{"compound": "monoclinic Lu2PCl2Br", "space_group": "P2/m", "method": "PBE+D3(BJ)", "average distance from the Lu site to its first coordination shell [Å]": 2.621}
{"compound": "tetragonal TaRhCo2", "space_group": "P4/mmm", "method": "r²SCAN", "DOS within ~0.2 eV of EF [states/eV per atom]": 0.650, "⟨vF⟩ [10⁵ m/s]": 3.559}
{"compound": "trigonal Ti3W3Al2C4", "space_group": "P3m1", "method": "PET-OMAD-S (machine-learned potential)", "isotropic shear modulus μ (Hill approximation) [GPa]": 126.7, "aggregate Young's modulus Y (VRH) [GPa]": 314.6, "elastic stiffness constant C11 [GPa]": 360.9, "elastic stiffness constant C12 [GPa]": 116.6, "elastic stiffness constant C13 [GPa]": 133.3, "elastic stiffness constant C33 [GPa]": 334.4}
{"compound": "monoclinic ordered Cd0.25Zn0.75O", "space_group": "Cm", "system": "+2.4% biaxial strain parallel to (001)", "method": "PBEsol+D3", "energy relative to the unstrained structure [meV per atom]": 5.232, "mean in-plane normal stress in the tension-positive convention [GPa]": 2.770}
{"compound": "NbWIr6", "space_group": "P-6m2", "method": "PBEsol", "atomic volume [Å^3/atom]": 14}
{"compound": "high quartz (SiO2)", "system": "at p = 4 GPa", "measured": "SiO2 (high-quartz, P6222) at ambient pressure: a = 5.038, c = 5.46 Å; SiO2 (β-quartz, P6222) at ambient pressure: density = 2533 kg/m³ (high-temperature phase)", "method": "PBE", "cell parameter a [Å]": 5.071, "c-axis length [Å]": 5.579, "density ρ [g cm⁻³]": 2.409, "⟨dNN⟩ [Å]": 1.622, "shortest Si–X distance (X in the first shell) [Å]": 1.622, "longest Si bond length in the first coordination shell [Å]": 1.622}
{"compound": "cinnabar CdTe", "measured": "CdTe (F-43m): volume = 34.01 Å³/atom (diffraction)", "method": "r2SCAN+rVV10", "atomic volume [Å^3/atom]": 31}
{"compound": "tetragonal LuTaSe4", "space_group": "P-4m2", "method": "revPBE", "atomic volume [Å^3/atom]": 25}
{"compound": "luzonite-type Ga0.75In0.25P", "method": "PBE0", "computed smallest valence-to-conduction band gap at the same k-point [eV]": 2.777}
{"compound": "orthorhombic Ta2S5", "space_group": "Cmmm", "method": "MACE-MPA-0 (machine-learned potential)", "ΔEf [eV per atom]": -0.6}
{"compound": "orthorhombic GeSe", "system": "-3% uniaxial deformation along [001]", "measured": "unstrained GeSe (Pnma): smallest direct gap = 1.15 eV (single crystal, room-temperature absorption)", "method": "PBE0@PBE", "computed smallest valence-to-conduction band gap at the same k-point [eV]": 1.818}
{"compound": "PbSrRu2O6", "space_group": "Fm-3m", "system": "on the lattice of BaSrRu2O6", "method": "PBEsol", "DOS within ~0.2 eV of EF [states/eV per atom]": 0.512, "spin polarization around the Fermi energy [%]": 13.89, "largest on-site spin moment [μ_B]": 1.154}